Computed values

Ca3MgCuAg (I4/mmm) / HSE06 / longitudinal speed of sound in a polycrystal 3.870 km/s / transverse speed of sound in a polycrystal 2.055 km/s / elastic Debye temperature 227.0 K
Na2InGaSe4 (I-42m, no. 121) / PBEsol (remark: doubtful) / mean electronic relative permittivity 5.594 / long-wavelength refractive index (mean over directions) 2.365
Cs2Na2SeTe (P4mm) / WC (remark: doubtful: it includes the strain energy of another functional's geometry) / formation energy -1.1 eV per atom
TaNbNi (Ima2) / HISS / bulk modulus 232 GPa
Ge2N2O (Imm2), +1.6% biaxial strain in the (001) plane / r²SCAN / volume 14 Å³ per atom [experiment: unstrained Ge2N2O (Cmc21): volume 13.68 Å³/atom (diffraction)]
Sr2Mn4PbGe3 (Amm2, no. 38) / PBEsol (remark: without LO-TO splitting) / highest zone-center phonon frequency 281 cm⁻¹
Au2Hg2Sc2TeS5 (P1, no. 1) / r2SCAN+SOC / mean electron effective mass 0.83 electron masses
CuHg2BSe4 (I-4, no. 82) / PBEsol / shear modulus (Hill average) 24.26 GPa / Young's modulus (Hill average) 65.18 GPa / elastic constant C11 94.07 GPa / elastic constant C12 60.04 GPa / elastic constant C13 59.12 GPa / elastic constant C33 81.45 GPa
WRuPtNi (Pmmm, no. 47) / PBEsol / density of states within about 0.4 eV of the Fermi level 0.860 states/eV per atom / highest zone-centre vibration of the computed cell 231.8 cm⁻¹ / energy of mixing from WRu2Ni and WPt2Ni in the P4/mmm structure -76.63 meV/atom
Sr2ZrTiO6 (C2/m), +1.6% biaxial strain in the (001) plane / r²SCAN / longest distance from Sr to its first shell of neighbours 2.690 Å / strain normal to the (001) plane -1.124 %
LaCuPb (P63mc) / PET-OMAD-S (machine-learned potential) / formation energy -0.5 eV per atom
BAl2P2As (P3m1, no. 156) / PET-MAD-S 1.6+D3(BJ) (machine-learned potential) / elastic constant C44 53.17 GPa / Poisson's ratio (Hill average) 0.241 / Vickers hardness (empirical estimate) 8.697 GPa / longitudinal speed of sound in a polycrystal 7.406 km/s / transverse speed of sound in a polycrystal 4.324 km/s / elastic Debye temperature 543.6 K
FeIr2Rh2 (Cm) / PET-OMat-S (machine-learned potential) (remark: not the ground state) / shear modulus (Hill average) 175.7 GPa / Young's modulus (Hill average) 419.0 GPa / highest zone-centre vibration of the computed cell 221.9 cm⁻¹ / energy of mixing from FeIr4 and FeRh4 in the I4/m structure -14.57 meV/atom / Poisson's ratio (Hill average) 0.192 / longitudinal speed of sound in a polycrystal 5.399 km/s
Hf3TiC4 (Pm-3m, no. 221) / LAK / formation energy -1.0 eV per atom
Ag2CdSnS4 (Pm, no. 6) / r²SCAN / lattice constant a 6.779 Å / lattice constant b 4.024 Å / lattice constant c 7.279 Å / density 4.809 g/cm³ / mean distance to the nearest neighbour 2.447 Å / β of the conventional cell 90.60 ° [experiment: Ag2CdSnS4 (orthorhombic, Cmc21): density 4.9521 g/cm³ (X-ray density)]
RbKMgO2 (I4mm, no. 107) / PBEsol (remark: without LO-TO splitting) / highest zone-center phonon frequency 792 cm⁻¹
SrHfV2O8 (C2/m), +1.5% uniaxial strain along [001], other dimensions held / HSE06 / calculated smallest direct gap 4.702 eV
Na4SeS (P4/mmm, no. 123), 1/1 superlattice / PBEsol / formation energy -1.0 eV per atom
Na2LiRhH6 (P-3m1, no. 164), +1.6% equibiaxial strain in (0001), other strain components zero / AM05 (remark: without LO-TO splitting) / highest zone-center phonon frequency 1895 cm⁻¹
MgGa (R-3m, no. 166) / PET-OMat-S (machine-learned potential) / volume 20 Å³ per atom [experiment: MgGa (I41/a): volume 19.16 Å³/atom (diffraction)]
BaAl2SnO6 (R-3, no. 148) / PBEsol / elastic Debye temperature 461.9 K
AgTaWMo (Cmm2, no. 35) / HSE06 / formation energy 0.3 eV per atom
BaTiN2 (I-42d, no. 122) / r²SCAN / lowest optical phonon at the zone centre (negative if imaginary) 86.10 cm⁻¹ / mean electronic relative permittivity 6.963 / long-wavelength refractive index (mean over directions) 2.639 / birefringence (extraordinary less ordinary index) -0.129
Ga2Si2O7 (Fd-3m) / MACE-MPA-0 (machine-learned potential) / formation energy -2.3 eV per atom